Calculated properties

We ran DFT (PBEsol) on Zn2Mn (P4/mmm, no. 123) (remark: not the ground state; without LO-TO splitting) and found that its highest phonon wavenumber at q = 0 (without LO–TO splitting) is 293 cm^-1.

When Al2Co3 (R-3m, no. 166) (uniaxial strain ∥ [0001]: +1.6%) is calculated with EAM (force field), the elastic strain energy is 1.172 meV per atom and the stress along the uniaxial loading direction (positive for tension) is 1.668 GPa.

We ran DFT (r2SCAN) on post-aragonite calcium carbonate (Pmmn, no. 59) (2 GPa) and found that its d_max from C to its first coordination shell is 1.300 Å and its volume strain εV is -2.606 %.

We ran WC on W2TiGe2 (P4/mbm, no. 127) and found that its mean density of states in a window of roughly ±0.2 eV centred on EF is 0.696 states/eV per atom.

When Ni5CoFe2 (Pmmm, no. 47) is calculated with MEAM (force field), the average volume per atom is 11.2 Å^3/atom.

When Pd3RhHf2 (P4mm, no. 99) is calculated with DFT (PBEsol), the mean density of states in a window of roughly ±0.2 eV centred on EF is 0.661 states/eV per atom.

When Mg4HgS5 (I-4, no. 82) (uniaxial strain ∥ [110]: +3%) is calculated with hybrid DFT (HSE06), the average volume per atom is 23.4 Å^3/atom.

When hcp nickel (P6_3/mmc, no. 194) is calculated with WC, the mean density of states in a window of roughly ±0.2 eV centred on EF is 1.968 states/eV per atom, the Fermi velocity averaged over the Fermi surface is 2.169 10⁵ m/s, the spin polarization near EF is -82.56 % and the largest local magnetic moment (spin contribution) is 0.661 μ_B. Experiment gives Ni (Fm-3m) an ordered moment of 0.62 μB (for Ni, neutron scattering).

We ran PET-MAD-S 1.6 (machine-learned potential) on CdZnSSe (R3m) and found that its enthalpy of formation is -0.86 eV per atom.

We ran r2SCAN+rVV10 on PtPdSe2O6 (P-1, no. 2) (uniaxial strain ∥ [001]: -2%) and found that its hole eff. mass (directional harmonic avg.) is 2.132 m0.

When MgZn3S2Te2 (R3m) is calculated with DFT (r2SCAN), the hole eff. mass (directional harmonic avg.) is 0.358 m0.

We ran DFT (r2SCAN) on Sn2Pd5Ag5 (Pmm2, no. 25) (Pmm2-ordered, unlike-pair fraction 58%) and found that its density is 10.75 g/cc, its ⟨dNN⟩ is 2.795 Å, its a is 4.124 Å, its lattice parameter b is 4.134 Å and its lattice constant c is 11.86 Å.